First-principles data

TeO3 (space group R-3c) (+1% uniaxial strain along [0001]) was studied in LDA, where its calculated band gap equals 1.13 eV. When unstrained TeO3 (VF3-type rhombohedral (phase I, beta-TeO3), R-3c) is measured, the band gap is 3.25 eV (powder).
Within PBEsol, CdZn₄Se₄Te (space group R3m, no. 160) (at 1.5 gigapascals) (remark: without LO-TO splitting) is found to have a maximum zone-center phonon frequency (no LO-TO splitting) of 236 cm-1.
RbRhTe₂ (space group R-3m, no. 166) was studied in r2SCAN, where its lowest optical phonon frequency at Γ (imaginary shown as negative) equals 63.34 cm-1.
Within r2SCAN, Hg₃S₂Se (space group Pmn2₁, no. 31) is found to have a lowest optical phonon frequency at Γ (imaginary shown as negative) of 15.08 cm-1.
Within PBEsol, NaLi2Se9 (space group Imm2) is found to have a lowest optical phonon frequency at Γ (imaginary shown as negative) of 34.05 cm-1.
Within HSE06, Mg2Y2LuIn (space group P-3m1) is found to have a bulk modulus of 51 GPa.
Within HSE06+D3, CdPSeTe₂ (space group C2/m, no. 12) (remark: without LO-TO splitting) is found to have a maximum zone-center phonon frequency (no LO-TO splitting) of 452 cm-1.
Within PBEsol, Cd6TeSe5 (space group P31m) is found to have a hole effective mass (harmonic mean over directions) of 0.161 m₀, a Voigt–Reuss–Hill shear modulus of 14.68 GPa, a VRH-averaged elastic modulus E of 40.10 GPa, a highest Gamma-point phonon wavenumber of the calculated cell of 190.2 cm-1, a CdSe–CdTe mixing energy (P63mc endmembers as reference) of 4.756 meV atom⁻¹ and a Poisson's ratio (Hill) of 0.366.
Within LDA, Ca₂Cu₂SiGe (space group P-6m2, no. 187) is found to have a density of states N(E) averaged over approximately EF ± 0.2 eV of 0.785 states/eV per atom.
In₂GeSb₂Te₇ (space group P-3m1, no. 164) was studied in r2SCAN (remark: doubtful: it includes the strain energy of another functional's geometry), where its enthalpy of formation equals -0.21 eV atom⁻¹.
ordered Cd₀.₆Hg₀.₄Se (space group I-4m2, no. 119) (-2% [100] uniaxial strain) was studied in PBEsol, where its lowest optical phonon frequency at Γ (imaginary shown as negative) equals 19.48 cm-1.
Mn₂FeGa (space group P4/mmm, no. 123) was studied in HSE06 (remark: doubtful: it relaxed to a cell whose proportions differ from the given one's by over 8%), where its shear sound speed (polycrystalline) equals 3.104 km/s and its Debye temperature derived from elastic moduli equals 413.1 K.